DFT results

CHGNet 0.3.0 (machine-learned potential) predicts that ordered Ge$_{0.625}$Si$_{0.375}$ in P3m1 (uniaxial ε_[11$\bar{2}$0] = -2.4%, ε$_{⊥}$ = 0) (remark: without LO-TO splitting) has a highest Γ-point phonon frequency of 412 cm^-1.

r2SCAN gives Ta$_{3}$Si$_{5}$ in P4/mmm (external pressure of 10 GPa) a relative change in volume ΔV/V$_{0}$ of -5.245 %.

PBE gives YScO$_{3}$ (yttrium scandate) in R$\bar{3}$c a V/N of 12.8 Å³/atom.

rigid-ion Morse (force field) gives SnSiGeO$_{6}$ in P1 (-1.5% (001) biaxial strain) a V/N of 15.7 Å³/atom.

r2SCAN predicts that TaP (tantalum phosphide) in Fm$\bar{3}$m has a formation enthalpy of -0.46 eV per atom.

Stillinger-Weber (force field) gives zinc-blende gallium nitride in F$\bar{4}$3m (+3% (001) biaxial strain) a V/N of 11.8 Å³/atom. Experimentally, unstrained GaN (P63mc) has a volume of 11.52 Å³/atom (diffraction).

r2SCAN+D3(BJ) gives InGaNSb in R3m (+1% biaxial strain in the (0001) plane) a DOS within ~0.2 eV of E$_{F}$ of 0.148 states/eV per atom.

PET-MAD-S 1.6 (machine-learned potential) gives HfZrAs$_{2}$P$_{2}$ in Pm (uniaxial ε_[100] = +2.4%, ε$_{⊥}$ = 0) a strain energy E$_{s}$ of 6.137 meV/atom and a uniaxial stress (+ tensile, − compressive) of 4.489 GPa.

rev-vdW-DF2 predicts that W$_{2}$Mo$_{2}$SeTe$_{7}$ in P3m1 (-2% (0001) biaxial strain) has a V/N of 24.0 Å³/atom.

SevenNet-l3i5 (machine-learned potential) gives Ga$_{4}$P$_{3}$N in Cm (-1.2% (010) biaxial strain) a strain energy E$_{s}$ of 2.366 meV/atom and an average in-plane normal stress (+ tensile, − compressive) of -1.713 GPa.

non-SCC DFTB (tight binding) predicts that β-quartz silica (+2.4% (10$\bar{1}$0) biaxial strain) has a strain energy E$_{s}$ of 10.00 meV/atom and an average in-plane normal stress (+ tensile, − compressive) of 5.124 GPa.

rSCAN predicts that a sheet of MgCl2 has a calculated minimum vertical band gap of 7.005 eV.

SCAN gives ordered W$_{0.75}$Mo$_{0.25}$Si$_{2}$ in C2/m (external pressure of 4 GPa) a DOS within ~0.4 eV of E$_{F}$ of 0.090 states/eV per atom.

PBE predicts that Si$_{3}$C in P$\bar{4}$m2 has a C$_{33}$ of 237.2 GPa, a C$_{44}$ of 112.6 GPa, a Poisson's ratio (Voigt–Reuss–Hill average) of 0.233, a H$_{V}$ (empirical estimate) of 12.04 GPa, a longitudinal sound speed in the polycrystalline material of 9.228 km/s and a shear sound speed (polycrystalline) of 5.448 km/s.

LAK gives WMoN2 in Pmc21 (remark: doubtful: it includes the strain energy of another functional's geometry) a formation enthalpy of -0.28 eV per atom.

PBEsol gives TiO$_{2}$ (titanium dioxide) in P3$_{1}$21 (same cell size and shape as SnO$_{2}$) an average distance from each atom to its closest neighbor of 1.803 Å and an average Ti-site bond length (4 nearest neighbors) of 1.810 Å.

r2SCAN+rVV10 gives PbS in Cmcm (remark: doubtful) a calculated minimum vertical band gap of 1.400 eV. Experimentally, PbS (rocksalt, Fm-3m) has a smallest direct gap of 0.41 eV (300 K, direct).

LDA predicts that Mn$_{2}$P$_{2}$O$_{7}$ (manganese pyrophosphate) in P2$_{1}$/c (-1.6% (001) biaxial strain) (remark: not the ground state) has an effective mass of electrons of 2.92 m_e.

PET-MAD-S 1.6 (machine-learned potential) predicts that ordered Ga$_{0.5}$In$_{0.5}$P in Ima2 has a formation enthalpy of -0.41 eV per atom.

PBE predicts that ordered In$_{0.75}$Ga$_{0.25}$Te in I$\bar{4}$2m (remark: doubtful: it includes the strain energy of another functional's geometry) has a formation enthalpy of -0.27 eV per atom.

PBEsol gives FePt$_{2}$Ni$_{9}$ in Cmmm a magnetic moment per atom of 0.81 μB per atom.

LDA gives Sb$_{2}$POCl in P4/nmm a V/N of 19.9 Å³/atom.

GW (G₀W₀@PBE) predicts that SiGe in Pmma (-1.6% uniaxial strain along [001]) has a calculated minimum vertical band gap of 0.967 eV.

PBE gives a 2D sheet of TlGaSSe (remark: doubtful) a conduction band minimum below the vacuum level of 4.83 eV.

optB88-vdW gives HfZrSi$_{2}$O$_{8}$ in Pmmm (same cell size and shape as HfZrGe$_{2}$O$_{8}$) a calculated minimum vertical band gap of 1.494 eV.

PBE predicts that NbAlC2 in P4/mmm has a bulk modulus K of 250 GPa.

PBE gives B$_{2}$NP in P3m1 (+2% biaxial strain parallel to (11$\bar{2}$0), zero out-of-plane strain) a strain energy E$_{s}$ of 12.15 meV/atom and an average in-plane normal stress (+ tensile, − compressive) of 10.65 GPa.

PBE+U gives Gd3Fe11Si4 in P6/mmm a cell length a of 5.158 Å and a c lattice constant of 11.33 Å.

PBEsol0 gives stannite Cu2CdGeSe4 in I-42m a calculated minimum vertical band gap of 1.123 eV. When it is measured, the band gap is 1.29 eV (300 K).

PBEsol predicts that TiWRh$_{2}$ in P4/mmm (+1.6% biaxial strain parallel to (001), zero out-of-plane strain) (remark: doubtful) has a strain energy E$_{s}$ of 12.24 meV/atom.

r2SCAN gives rock-salt yttrium arsenide in Fm$\bar{3}$m (external pressure of 1.5 GPa) a V/N of 24.3 Å³/atom. Measurements on YAs (Fm-3m) at ambient pressure find a volume of 24.21 Å³/atom (diffraction).

PBEsol predicts that L12 PdCu3 in Pm-3m (+1% biaxial strain in the (001) plane) has a DOS within ~0.2 eV of E$_{F}$ of 0.376 states/eV per atom, a strain energy E$_{s}$ of 1.140 meV/atom and an average in-plane normal stress (+ tensile, − compressive) of 1.544 GPa.